First-principles data

HSE06@PBE gives ordered HfGe$_{0.5}$Si$_{0.5}$O$_{4}$ (No. 5) a computed band gap of 6.25 eV.

DFT-PBEsol predicts that CSi$_{5}$N$_{8}$ (No. 82) (-0.5% [001] uniaxial strain) has a mean electron effective mass of 0.55 m_e.

AM05 gives NbFeBa$_{2}$O$_{6}$ (No. 123) ((110) in-plane biaxial strain of -1%) (remark: not the ground state) a density of states within about 0.2 eV of the Fermi level of 0.260 states/eV per atom, a spin polarisation near the Fermi level of -38.14 %, a largest spin moment on one atom of 3.257 μB, an energy relative to the unstrained cell of 2.188 meV/atom and a mean in-plane stress, positive in tension of -2.654 GPa.

PBE+D3(BJ) gives Sn3SSe5 (R3) (+1.5% biaxial strain in the (0001) plane, other dimensions held) a mean distance to the nearest neighbour of 2.688 Å, a shortest distance from Sn to its first shell of neighbours of 2.627 Å and a longest distance from Sn to its first shell of neighbours of 2.754 Å.

DFT-PBEsol predicts that ordered Sc$_{0.5}$Al$_{0.25}$Ga$_{0.25}$N (No. 123) has a computed smallest direct gap of 0.724 eV.

DFT-PBEsol predicts that Sn$_{2}$PtPd (No. 31) has a formation energy of -0.57 eV/atom.

PBE0@PBE gives LiF (Fm-3m) (at 2.5 GPa) a computed smallest direct gap of 12.77 eV. Experimentally, LiF (Fm-3m) at ambient pressure has a band gap of 13.7 eV (single crystal, optical absorption).

DFT-PBEsol predicts that TiNbN2 (P321) has a volume of 10.7 Å³/atom.

SevenNet-l3i5 (machine-learned potential) gives CuInO2 (P4mm) a volume of 13.9 Å³/atom. Experimentally, CuInO2 (R-3m) has a volume of 13.60 Å³/atom (diffraction).

DFT-PBEsol gives CuCaSi (No. 189) a volume of 17.8 Å³/atom.

DFT-PBE gives Ni$_{3}$PdSi$_{4}$ (No. 6) (+1% [100] uniaxial strain) a density of states within about 0.2 eV of the Fermi level of 0.317 states/eV per atom, an energy relative to the unstrained cell of 0.766 meV/atom and a uniaxial stress, positive in tension of 1.995 GPa.

PET-OMat-S (machine-learned potential) gives ZnAuLa$_{2}$ (No. 123) a volume of 26.8 Å³/atom.

DFT-PBE gives Ag3Hg (Pm-3m) (on the lattice of Ti3Hg) a computed band gap of 0.00 eV.

DFT-PBE gives MnCdTe$_{2}$ (No. 160) (-1.5% [11-20] uniaxial strain) (remark: not the ground state) a net magnetic moment of 1.25 μB/atom.

PET-OMat-S (machine-learned potential) gives ZnTa$_{2}$Si (No. 47) a formation energy of -0.09 eV/atom.

PET-OMat-S (machine-learned potential) predicts that NbV$_{2}$TiO$_{8}$ (No. 6) has a shear modulus (Hill average) of 22.96 GPa, a Young's modulus (Hill average) of 64.08 GPa, a Poisson's ratio (Hill average) of 0.395, a longitudinal speed of sound in a polycrystal of 6.811 km/s, a transverse speed of sound in a polycrystal of 2.833 km/s and an elastic Debye temperature of 364.6 K.